Calculated properties

HISS+SOC gives the (11-20) facet of trigonal ULa$_2$O$_6$ [P-3m1] (slab thickness = 7.8 Å) a calculated smallest direct gap of 3.729 eV.

optB86b-vdW predicts that a sheet of Cd2SnBr6 [C2/m] (1 layer) has a calculated smallest direct gap of 2.794 eV.

r²SCAN gives a neutral Ga vacancy in Y2GaSnGe [P21/m] (30-atom cell) a density of states within about 0.4 eV of the Fermi level of 0.479 states/eV per atom.

r2SCAN+rVV10 predicts that BaCaTi2O6 [P4mm] (remark: doubtful) has a hole mass (harmonic mean over directions) of 1.304 m_e.

r2SCAN+rVV10 predicts that a sheet of trigonal MnPd$_2$O$_6$ [P-31m] (1L nanosheet) has an ionization energy of 8.12 eV.

HISS gives the (010) facet of orthorhombic Ga$_2$Al$_3$As$_4$Sb [Imm2] (slab thickness = 6.1 Å) a calculated band gap of 0.70 eV.

MEAM (force field) predicts that monoclinic Fe$_2$Co$_3$Ni$_4$ [C2/m] (remark: doubtful: it relaxed to a cell whose proportions differ from the given one's by over 8%) has a shear modulus (Hill average) of 81.09 GPa, a Young's modulus (Hill average) of 214.3 GPa, a Poisson's ratio (Hill average) of 0.321, a longitudinal speed of sound in a polycrystal of 5.989 km/s, a transverse speed of sound in a polycrystal of 3.073 km/s and an elastic Debye temperature of 457.4 K.

r²SCAN predicts that the (100) facet of tetragonal Sc$_2$Mn$_2$CSi$_2$ [I4/mmm] (slab thickness = 5.7 Å) (remark: doubtful) has a distance between the film's outermost nuclei of 4.316 Å.

AM05 gives a neutral Al-on-Fe antisite defect in tetragonal FeGaAl [I4mm] (27-atom simulation cell) (remark: doubtful) a net spin moment of the cell of 0.988 μB.

SOGGA gives triclinic Li$_2$ZnSiSeSTe$_2$ [P1] a hole mass (harmonic mean over directions) of 0.834 m_e, a highest zone-centre vibration of the computed cell of 482.2 cm⁻¹ and an energy of mixing from Li2ZnSiSe2Te2 and Li2ZnSiS2Te2 in the C2 structure of 1.322 meV/atom.

vdW-DF-C09 predicts that WSO2 [P4/mmm] (remark: doubtful: the cell and its end members may not have kept one structure) has an energy of mixing from WO3 and WS3 in the Pm-3m structure of -4.397 meV/atom.

GGA-PBEsol predicts that the (110) surface of TaMnCo2 [Fm-3m] (6.2 Å film) has a surface energy of 2.53 J/m2.

r²SCAN predicts that a neutral Co vacancy (next to 8 Co, 2 Fe and 2 Mn) in orthorhombic MnFe$_2$Co$_8$Ni [Cmm2] (36-atom cell, μ$_i$ = μ$_i$(pure element)) has a defect formation energy of 1.81 eV.

SCAN+rVV10 gives the neutral Co self-interstitial in rhombohedral CoPdO$_3$ [R-3] (40-atom cell, μ$_i$ = μ$_i$(pure element)) (remark: doubtful: it includes the strain energy of another functional's geometry) a defect formation energy of 0.74 eV.

PET-OMat-S (machine-learned potential) gives neutral Cu at an interstitial site in orthorhombic CaMg$_2$S$_3$ [Immm] (30-atom cell, μ$_i$ = μ$_i$(pure element)) a defect formation energy of 2.12 eV.

In the lab, undoped GeSe2 (P21/c) shows a band gap of 2.74 eV (at an unstated temperature). DD-RSH-CAM predicts that Re substituting for Ge (site 1 of 2) in GeSe2 [Fdd2] (1 in 12) has a calculated widest gap near the Fermi level of 1.759 eV, a calculated gap between filled and empty levels of 1.759 eV, a net spin moment of the cell of 1 μB and a largest spin moment on one atom of 0.708 μB.

LDA+U predicts that Ti substituting for Nb (site 2 of 2) in MgGeNb2O8 [Cm] (1 in 8) (remark: doubtful: the run may have ended in a false, metastable or unconverged electronic or spin state) has a net spin moment of the cell of 0.002 μB and a largest spin moment on one atom of 0.000 μB.

rMS-RPBEl predicts that the neutral Al self-interstitial in rhombohedral Ga$_7$AlAs$_7$Sb [R3m] (48-atom cell, μ$_i$ = μ$_i$(pure element)) (remark: doubtful: it includes the strain energy of another functional's geometry) has a defect formation energy of 2.09 eV.

r²SCAN gives substitutional Pt on the Ag site (site 4 of 7) in orthorhombic Pd$_3$Ag$_{13}$ [Amm2] (1 out of 26) a density of states within about 0.4 eV of the Fermi level of 0.259 states/eV per atom.

v2-sregTM gives substitutional S on the B site (9-fold site) in monoclinic Ti$_3$B$_4$ [C2/m] (1 out of 20) a density of states within about 0.4 eV of the Fermi level of 0.325 states/eV per atom.

OFR2 gives Mg3RhPt2 [P-3m1] a density of states within about 0.4 eV of the Fermi level of 0.247 states/eV per atom.

PET-OMat-S (machine-learned potential) gives the (0001) facet of trigonal Fe$_7$Ni$_2$ [P-3m1] (slab thickness = 21.9 Å) a surface energy of 2.65 J/m2.

HSE gives substitutional In on the Cd site (4-fold site) in rhombohedral NaCd$_4$As$_3$ [R-3m] (1 out of 16) a substitution energy of 0.42 eV.

LDA gives the (100) facet of tetragonal NaAg$_2$AsO$_4$ [I-42m] (slab thickness = 9.9 Å) a calculated smallest direct gap of 0.715 eV.

GGA-PBEsol gives a (111) film of La6In2N (about 12 Å thick (on the ordered crystal's own axes), with Tl for the outermost In) a mean distance to the nearest neighbour of 2.697 Å, a height between the outermost atoms of 8.740 Å and a distance from a replaced site to the nearest atom of the rest of the film of 3.503 Å.

HSE gives the (0001) facet of rhombohedral TiZn$_6$ [R-3m] (slab thickness = 20.7 Å) a work function of 3.68 eV.

Stillinger-Weber (force field) gives orthorhombic Hg$_4$S$_3$Se [Pmn2$_1$] a shear modulus (Hill average) of 22.73 GPa, a Young's modulus (Hill average) of 60.96 GPa, a Poisson's ratio (Hill average) of 0.341, a longitudinal speed of sound in a polycrystal of 3.462 km/s, a transverse speed of sound in a polycrystal of 1.702 km/s and an elastic Debye temperature of 192.4 K.

r2SCAN+D3(BJ) gives substitutional Ge on the Ga site (site 5 of 6) in orthorhombic InGa$_6$P$_2$As$_5$ [Imm2] (1 out of 12) a substitution energy of 1.74 eV.

r²SCAN predicts that substitutional Sn on the Sb site in hexagonal Ca$_2$Pd$_3$Sb [P6$_3$/mmc] (1 out of 6) has a lattice constant a of 5.644 Å, a lattice constant c of 8.744 Å, a mean distance from the doped site to its 6 nearest neighbours of 2.721 Å and a change in volume per atom of 0.103 %.

HSEsol+SOC predicts that monoclinic W$_4$MoS$_7$Se$_3$ [Cm] has a calculated band gap of 1.38 eV.

PBEsol0 predicts that Cd3Hg3SeTe5 [P3m1] has a calculated widest gap near the Fermi level of 0.832 eV and a calculated gap between filled and empty levels of 0.832 eV.

GGA-PBEsol predicts that substitutional I on the Te site (next to 1 Pd, 2 Pt and 1 Se) in monoclinic PtPdTe$_2$Se$_2$ [Pc] (1 out of 8) (remark: doubtful) has a substitution energy of 0.48 eV.